SevenNet-l3i5 (machine-learned potential) gives rhombohedral TiPt<sub>2</sub>Al<sub>4</sub> in R-3m, No. 166 (ε<sub>biax</sub> = -1.5% in the (11-20) plane) a V/N of 15.7 A^3/atom.

DFT-HSE06 gives tetragonal Ga<sub>3</sub>Al<sub>2</sub>P<sub>2</sub>Sb<sub>3</sub> in I-4m2, No. 119 (lattice parameters set to Ga<sub>3</sub>Al<sub>2</sub>As<sub>2</sub>Sb<sub>3</sub> values) a computed bandgap of 0.85 eV.

DFT-HSE06 gives monoclinic Ca<sub>2</sub>N<sub>2</sub>Br in C2/c, No. 15 a density of states N(E) averaged over approximately E<sub>F</sub> ± 0.2 eV of 0.128 states/eV per atom.

PET-MAD-S 1.6 (machine-learned potential) gives trigonal CdHgSTe in P3m1, No. 156 a V/N of 30.3 A^3/atom.

DFT-HSE06 gives Cs5KAs2 in P-6m2 a computed bandgap of 0.29 eV.

r2SCAN+D3(BJ) predicts that C10H10I4N2Zn in P21/c (remark: doubtful) has an electron effective mass of 5.01 m_e.

DD-r2SCANH predicts that NaLiRaSnSe4 in I-4 has a computed E<sub>g</sub>^dir of 3.538 eV and an optical transition energy (median) of 7.007 eV.

HSE06+BSE gives triclinic C<sub>7</sub>H<sub>10</sub>N<sub>2</sub>O<sub>2</sub> in P-1, No. 2 a binding energy of the first direct exciton of 2.920 eV, an E<sub>opt</sub> (first bright exciton) of 4.229 eV and a 589 nm refractive index with excitonic contributions included of 1.731.

DFT-r2SCAN predicts that Fe4Ti3Si in Im-3m (at 15 GPa) has a V/N of 11.3 A^3/atom.

r2SCAN+rVV10 gives tetragonal Au<sub>8</sub>Ag in I4/mmm, No. 139 (uniaxial strain ε = +1% along [110]) (remark: doubtful: the k-mesh, or the interpolation on it, may be too coarse) a strain energy E<sub>s</sub> of 0.849 meV atom⁻¹ and an applied uniaxial stress (σ > 0 for tension) of 1.517 GPa.

Stillinger-Weber (force field) gives rhombohedral Cd<sub>3</sub>HgS<sub>2</sub>Se<sub>2</sub> in R3m, No. 160 a compression modulus of 59 GPa.

BLYP predicts that tetragonal Co<sub>2</sub>Al<sub>3</sub> in I4/mmm, No. 139 (external pressure of 4.5 GPa) has a magnetic moment per atom of 0.19 Bohr magnetons per atom.

DFT (LDA) predicts that triclinic C<sub>10</sub>H<sub>2</sub>CuF<sub>12</sub>O<sub>4</sub> in P-1, No. 2 (external pressure of 3 GPa) has a largest atomic spin magnetic moment of 0.534 μ_B.

HSE12s gives trigonal Hf<sub>2</sub>SnS<sub>4</sub>Te<sub>2</sub> in P3m1, No. 156 (ε<sub>biax</sub> = -2.4% in the (0001) plane) a computed bandgap of 0.00 eV.

DFT (LDA) predicts that orthorhombic Mg<sub>2</sub>Cd<sub>2</sub>S<sub>3</sub>Se in Cmm2, No. 35 has a V/N of 23.6 A^3/atom.

DFT-r2SCAN predicts that tetragonal BAl<sub>4</sub>P<sub>4</sub>As in I-4, No. 82 has a compression modulus of 98 GPa.

DFT (LDA) gives hexagonal SiSn in P6<sub>3</sub>mc, No. 186 a ΔE<sub>f</sub> of 0.15 eV/atom.

r2SCAN+D3(BJ) predicts that SbCl5 in P63/mmc (at 1 GPa) has a V/N of 28.6 A^3/atom. Experimentally, SbCl5 (P63/mmc) at ambient pressure has a volume of 31.50 Å³/atom (diffraction).

HSE06+D3(BJ) predicts that triclinic CH<sub>3</sub>F<sub>2</sub>NOS in P-1, No. 2 (external pressure of 1 GPa) has a computed bandgap of 6.78 eV.

DFT-PBEsol gives orthorhombic SrY<sub>2</sub>S<sub>3</sub> in Immm, No. 71 a ΔE<sub>f</sub> of -2.11 eV/atom.

rev-vdW-DF2 predicts that trigonal FeGa<sub>2</sub>S<sub>4</sub> (collinear AFM, moments changing sign from one (0001) plane to the next) has a largest atomic spin magnetic moment of 3.215 μ_B and a total energy with respect to the ferromagnetically initialised solution of 1.02 meV per Fe atom.

SevenNet-l3i5 (machine-learned potential) gives monoclinic Lu<sub>3</sub>SbO<sub>3</sub> in C2/m, No. 12 a lowest q = 0 optical phonon frequency ν<sub>opt</sub> (minus sign if imaginary) of 42.38 cm⁻¹.

N12 predicts that Ge6SiC in P3m1 (-1.2% biaxial strain in the (0001) plane) has a V/N of 19.1 A^3/atom.

vdW-DF-cx gives stannite-type Cu<sub>2</sub>ZnGeTe<sub>4</sub> (ε<sub>biax</sub> = -0.5% in the (110) plane) a V/N of 27.2 A^3/atom.

mBJ gives trigonal SnSeO in P3<sub>1</sub>, No. 144 a computed bandgap of 2.08 eV.

MS-B86bl predicts that hexagonal ZrRuSi in P-62m, No. 189 (under +3.6% shear between [1-100] and [0001]) has a density of states N(E) averaged over approximately E<sub>F</sub> ± 0.2 eV of 0.449 states/eV per atom, a strain energy E<sub>s</sub> of 8.249 meV atom⁻¹ and a shear stress σ<sub>s</sub> of 4.621 GPa.

DFT-r2SCAN predicts that tetragonal LaIrGe<sub>3</sub> in I4mm, No. 107 has a crystallographic density D<sub>x</sub> of 9.127 g/cc, an average distance from each atom to its closest neighbor of 2.596 Å, a lattice parameter along the a axis of 4.449 Å, a unit-cell parameter c of 10.09 Å and a mean distance d<sub>avg</sub> of the 5 nearest atoms from the Ir site of 2.449 Å. Measurements on it find a = 4.434 Å (single crystal, 300 K, single-crystal X-ray diffraction).

EAM (force field) gives orthorhombic Fe<sub>7</sub>Pt in Pmmm, No. 47 a compression modulus of 200 GPa.

DFT-HSE06 gives trigonal Al<sub>3</sub>BN<sub>2</sub>P<sub>2</sub> in P3m1, No. 156 a density of states N(E) averaged over approximately E<sub>F</sub> ± 0.2 eV of 0.017 states/eV per atom.

PBEsol+DMFT gives orthorhombic BaCoO<sub>2</sub> in Cmme, No. 67 (ε<sub>biax</sub> = +1.5% in the (010) plane) a highest long-lived on-site d-electron moment in the paramagnetic (PM) phase of 2.867 μ_B and a maximum instantaneous local moment of a d shell of 2.894 μ_B.

PET-OMat-S (machine-learned potential) gives La2Ni4GaAl3 in P-4m2 a C11 of 134.5 GPa, a C12 of 51.76 GPa, a C13 of 86.04 GPa, a C33 of 113.2 GPa and a C44 of -290.7 GPa.

WC predicts that cubic Zn<sub>6</sub>Si<sub>2</sub>NF in Fm-3m, No. 225 has a computed bandgap of 0.00 eV.